DFT results

- CuAu-ordered Ga2SbAs, (100)-plane biaxial strain: -1.6%: DFT-PBEsol (remark: without LO-TO splitting) ω_max(Γ) 253 cm^-1
- Zn2Hg3MgS6 (P3m1, trigonal), -0.75% strain applied along the [0001] axis: MACE-MPA-0+D3(BJ) (machine-learned potential) strain energy 0.293 meV per atom, axial stress under uniaxial loading (tensile positive) -0.556 GPa
- layered hexagonal AlN (P63/mmc), -2.4% uniaxial strain along [0001]: DFT-PBEsol calculated Eg (direct) 3.357 eV [experiment: AlN (F-43m): smallest direct gap 5.93 eV (film, spectroscopic ellipsometry)]
- Zn2MgO3 (P3m1, trigonal): rigid-ion Morse (force field) cell volume per atom 11.8 Å^3/atom
- CdSnSeTe (P4/mmm, tetragonal): DFT-PBEsol mass per unit volume 6.796 g/cm3, mean distance to the closest neighbouring atom 2.927 Å, length of lattice vector a 4.274 Å, unit cell dimension c 5.855 Å, avg. NN distance at the Cd site (6 neighbors) 2.991 Å
- L12 NiFe3 (Pm-3m, cubic), (111)-plane biaxial strain: -1.2%: DFT-PBEsol cell volume per atom 10.4 Å^3/atom
- InBAsSb (Pm): SevenNet-0 (machine-learned potential) lowest zone-center optical phonon frequency (negative if imaginary) 20.45 cm^-1
- Ni3AuGe6 (R-3m): DFT-PBE net spin moment 0.00 Bohr magnetons per atom
- Mo2SeTe3 (P3m1): rev-vdW-DF2 cell volume per atom 24.0 Å^3/atom
- B5N2As3 (Imm2): DFT-PBE cell volume per atom 10.4 Å^3/atom
- SnCN2H5Br3 (Amm2, orthorhombic): DFT-PBEsol mass per unit volume 3.207 g/cm3, mean distance to the closest neighbouring atom 1.614 Å, length of lattice vector a 6.109 Å, lattice parameter b 8.350 Å, unit cell dimension c 8.193 Å, Br-site bond distance averaged over the first neighbor shell 2.912 Å
- copper zinc silicon selenide (I-42m, tetragonal): rSCAN (remark: doubtful: it includes the strain energy of another functional's geometry) ΔHf -0.47 eV atom⁻¹